First-principles data

WC gives rock-salt HfN (Fm-3m) a DOS within ~0.2 eV of EF of 0.295 states/eV per atom and an avg. Fermi velocity vF of 11.19 10⁵ m/s.

PET-OMat-S (machine-learned potential) predicts that Ru2CoNiSi8 (P2/m) has a bulk modulus B0 of 157 GPa.

GFN1-xTB (tight binding) gives ordered Ge0.75Si0.25 (P-4m2) (+1.5% uniaxial strain along [100], other dimensions held) a ΔE vs. the undeformed cell of 2.035 meV per atom and a longitudinal stress in uniaxial tension (+) or compression (−) of 1.800 GPa.

GGA-PBEsol gives MgAl (Fd-3m) a DOS within ~0.2 eV of EF of 0.422 states/eV per atom and an avg. Fermi velocity vF of 9.978 10⁵ m/s.

r²SCAN predicts that a 2D slab of CrI3 has an electron affinity of 4.68 eV.

GW (G₀W₀@LDA) gives InAl2As3 (P3m1) (-1% biaxial strain in the (0001) plane) a calculated minimum direct band gap of 1.184 eV.

GGA-PBEsol predicts that Mg2GeSiN4 (P2_1) (-1% biaxial strain in the (010) plane) has a calculated minimum direct band gap of 3.730 eV.

As measured, unstrained GaN (zinc blende, F-43m) has a band gap of 3.28 eV (direct). PBE0@PBE predicts that zinc-blende GaN (F-43m) (+1.5% uniaxial strain along [111]) has a calculated E_gap of 3.53 eV.

PET-OMat-S (machine-learned potential) predicts that Fe2MnPtNi4 (Pmm2) (remark: not the ground state) has a modulus of rigidity (Hill average) of 74.85 GPa, a Hill-averaged Young's modulus of 193.4 GPa, a Hill-averaged Poisson ratio of 0.292, a speed of sound (longitudinal, polycrystalline) of 4.981 km/s, a polycrystalline shear wave velocity of 2.701 km/s and an elastic-constant Debye temperature TD of 391.2 K.

GGA-PBE gives LiZnPS4 (I-4) (at 0.5 GPa) a ΔV/V0 of -1.614 %.

When ZrO2 (P42/nmc) at ambient pressure is measured, the volume is 11.13 Å³/atom (diffraction). GGA-PBE predicts that ZrO2 (P4_2/nmc) (at 7.5 GPa) has a cell volume per atom of 11.0 Å³ per atom.

PET-OMat-S (machine-learned potential) gives NiW (Pmm2) a bulk modulus B0 of 244 GPa.